Calculated properties

formula; symmetry; method; magnetic moment [μB per atom]; measured
UCu2Si2; P4/nmm; rVV10; 0.45; UCu2Si2 (I4/mmm): saturation moment per atom 0.31 μB (single crystal, 4.2 K, magnetisation)